Q: What does HSE06 hybrid DFT give for NaAl(CO₃)₂ (space group R3̄, rhombohedral)?
A: The computed Eg^dir is 7.48 eV.

Task: estimate the r2SCAN+U+rVV10 result for Bi2NiO5 (space group P21/c).
Answer: computed Eg^dir 0.65 eV

Task: estimate the r2SCAN+rVV10 result for YZrAsS₅ (space group P2₁, monoclinic).
Answer: computed Eg^dir 1.66 eV

Q: What does HSE06 hybrid DFT give for Zn₃Al₂SiO₈ (space group C2/m, monoclinic)?
A: The computed Eg^dir is 4.69 eV.

Q: What does HSE06 hybrid DFT give for Rb₂K₄CdP₂Te (space group R3̄m, rhombohedral)?
A: The computed Eg^dir is 1.71 eV and the computed Eg^SOC is 1.54 eV.

Experimentally, MgSiO3 (enstatite, Pbca) has a band gap of 8.8 eV (300 K, normal-incidence specular reflectance).
Task: estimate the r2SCAN meta-GGA result for MgSiO₃ (space group P2₁/c, monoclinic).
Answer: computed Eg^dir 5.27 eV

Q: What does r2SCAN+U give for V4Mo2O13 (space group P1)?
A: The computed Eg^dir is 0.43 eV.

Experimentally, NaSbTe2 (alloy, Fm-3m) has a band gap of 0.47 eV.
Q: What does r2SCAN+rVV10 give for NaSbTe₂ (space group R3̄m, rhombohedral)?
A: The computed Eg^dir is 1.23 eV.